Simulation summary

PBEsol run on Al2Ga2InYP6 [Cm, monoclinic] finished: calculated density = 3.569 g/cc, mean nearest-neighbour distance = 2.396 Å, a-axis lattice constant = 14.90 Å, unit-cell edge length b = 3.975 Å, length of lattice vector c = 9.559 Å, lattice parameter β (conventional cell) = 106.7 deg
PET-OMat-S (machine-learned potential) run on Ga3AlP2As2 [Pmm2], +2% uniaxial strain along [001], other dimensions held finished: strain energy Es = 3.013 meV per atom, uniaxial tensile stress (negative in compression) = 2.148 GPa
SevenNet-0 (machine-learned potential) run on ScB4N5 [R3m, rhombohedral] finished: minimum optical phonon frequency ω_min at the Γ point (imaginary modes negative) = -102.0 cm-1
r²SCAN+rVV10 run on Al3Ga2InSb6 [Cm, monoclinic] finished: calculated Eg (direct) = 0.751 eV
LDA run on Al2GaYN4 [P-42m, tetragonal] finished: calculated energy band gap = 1.90 eV
PBEsol run on NbErO4 [I-4m2, tetragonal], +2% biaxial strain in the (001) plane, other dimensions held finished: mean nearest-neighbour distance = 2.025 Å, minimum distance from Nb to its nearest neighbors = 1.957 Å, maximum first-shell bond length around niobium = 2.055 Å
r²SCAN+rVV10 run on GaBAsP [R3m, rhombohedral], +0.75% uniaxial strain along [1-100] finished: mean atomic volume = 16.9 A^3/atom
PBEsol run on TiZr3O8 [I-42m, tetragonal], +2% biaxial strain in the (110) plane finished: lattice strain perpendicular to the (110) planes = -2.574 %
PBEsol run on B2 IrSc [Pm-3m, cubic] finished: mean atomic volume = 16.3 A^3/atom; vs experimental value: volume 16.48 Å³/atom (diffraction)
CHGNet 0.3.0 (machine-learned potential) run on AlGa3O6 [Cm, monoclinic], +1.2% uniaxial strain along [100] finished: mean atomic volume = 10.6 A^3/atom
revTPSS run on Ti2Fe3Ga [P63/mmc] (remark: doubtful) finished: net magnetic moment μ = 0.56 μB per atom
PBE run on IrMgSr2O6 [Fm-3m, cubic], -2.4% biaxial strain in the (001) plane (remark: not the ground state) finished: density of states within about 0.2 eV of the Fermi energy = 0.509 states/eV per atom, degree of spin polarisation around EF = 1.05 %, largest atomic spin magnetic moment = 0.652 μ_B, average in-plane normal stress (+ tensile, − compressive) = -6.910 GPa
PBE run on Ni4AuCuSn2 [R-3m], +4.5% biaxial strain in the (0001) plane finished: mean atomic volume = 15.3 A^3/atom
LDA run on Ga3As2Sb [Cm, monoclinic] (remark: doubtful: it includes the strain energy of another functional's geometry) finished: formation energy = -0.23 eV per atom
GFN1-xTB (tight binding) run on Nb2SSe3 [P3m1] finished: mean atomic volume = 17.2 A^3/atom
LDA run on D03 SnCu3 finished: calculated energy band gap = 0.00 eV; vs experimental value: SnCu3 (phase not stated): band gap 0 eV (a metal, no gap)